[GGA-PBE] NbCu2 [P6422], at 3 GPa: volume = 14 Å³/atom
[SevenNet-0 (machine-learned potential)] Cl₄CsLa [#166], P = 4.5 GPa: lowest optical phonon at the zone centre (negative if imaginary) = 49.29 cm⁻¹
[PET-MAD-S 1.6 (machine-learned potential)] Cs2SnPbI6 [P4/mmm]: elastic constant C44 = 4.30 GPa
[r²SCAN] ordered Ge₀.₁₂₅Si₀.₈₇₅C [#6], in the SnSi₇C₈ lattice: hole mass (harmonic mean over directions) = 0.631 m_e
[GGA-PBE] omega-titanium: density of states within about 0.2 eV of the Fermi level = 0.984 states/eV per atom, mean Fermi velocity = 2.152 10⁵ m/s, shear modulus (Hill average) = 62.10 GPa, Young's modulus (Hill average) = 157.2 GPa, elastic constant C11 = 195.9 GPa, elastic constant C12 = 81.56 GPa [observed: shear modulus 60 GPa (polycrystal, resonant ultrasound), Young's modulus 152 GPa (polycrystal, resonant ultrasound), C11 178.9 GPa (300 K, measured polycrystal stiffness), C12 90.2 GPa (300 K, measured polycrystal stiffness)]
[GGA-PBE] AlInN₃Y [#164], P3̄m1 ordering, 33% unlike pairs: mean electronic relative permittivity = 8.465, long-wavelength refractive index (mean over directions) = 2.909
[LDA] NbWAl10 [P312] (remark: doubtful): density of states within about 0.4 eV of the Fermi level = 0.305 states/eV per atom
[SevenNet-l3i5 (machine-learned potential)] CuPtTi₂ [#123]: bulk modulus = 154 GPa
[HSE03] zinc blende gallium phosphide: calculated smallest direct gap = 2.688 eV [observed: smallest direct gap 2.78 eV (zincblende, 300 K, at zone centre)]
[PET-OMAD-S (machine-learned potential)] Pt [Fm-3m], -1.2% biaxial strain in the (111) plane: energy relative to the unstrained cell = 3.797 meV/atom, mean in-plane stress, positive in tension = -3.526 GPa
[PET-OMat-S (machine-learned potential)] GeSiC [Imm2], +1% biaxial strain in the (001) plane: volume = 15 Å³/atom
[rigid-ion Morse (force field)] thortveitite (Sc2Si2O7) [C2/m], +1% biaxial strain in the (001) plane: volume = 12 Å³/atom [observed: unstrained Sc2Si2O7 (C2/m): volume 11.47 Å³/atom (diffraction)]
[LDA] ordered InSe₀.₇₅S₀.₂₅ [#156], P3m1 ordering, 0% unlike pairs: volume = 27 Å³/atom
[GW (G0W0 from PBE)] WS2 [P63/mmc], -0.75% uniaxial strain along [1-100]: calculated band gap = 1.4 eV [observed: unstrained WS2 (P63/mmc): band gap 1.38 eV]
[GGA-PBE] NbSe₈TaW₂ [#187], -1% uniaxial deformation along [112̄0]: density of states within about 0.4 eV of the Fermi level = 0.367 states/eV per atom
[PBEsol+D3(BJ)] GaAl3N4 [P-4m2], -3.6% biaxial strain in the (110) plane (remark: without LO-TO splitting): highest zone-center phonon = 844 cm-1
[LDA] H₆LaNd [#166], under biaxial strain of +1.5% in the (0001) plane: strain normal to the (0001) plane = -0.430 %
[AM05] Ga₂Th [#141], under biaxial strain of +1.6% in the (001) plane: energy relative to the unstrained cell = 6.216 meV/atom, mean in-plane stress, positive in tension = 2.961 GPa
[PBEsol+D3(BJ)] lead metagermanate [#8] (remark: doubtful: it includes the strain energy of another functional's geometry): formation energy = -1.3 eV/atom
[HSE06] Ge4S2SeTe, sheet: calculated smallest direct gap = 1.310 eV
[GGA-PBEsol] Ga₄Li₁₂O₁₁S [#38]: volume = 11 Å³/atom
[GGA-PBEsol] Sn3SiO8 [C2/m], -1% biaxial strain in the (001) plane: electron effective mass = 0.23 m_e
[r2SCAN+D3(BJ)] ordered WS₁.₂₅Se₀.₇₅ [#8], Cm ordering, 35% unlike pairs: density = 8.285 g/cm³, mean distance to the nearest neighbour = 2.436 Å, lattice constant a = 25.96 Å, lattice constant b = 3.216 Å, lattice constant c = 5.568 Å, β of the conventional cell = 102.4 °
[r2SCAN+rVV10] Pb₃SSeTe [#156]: volume = 30 Å³/atom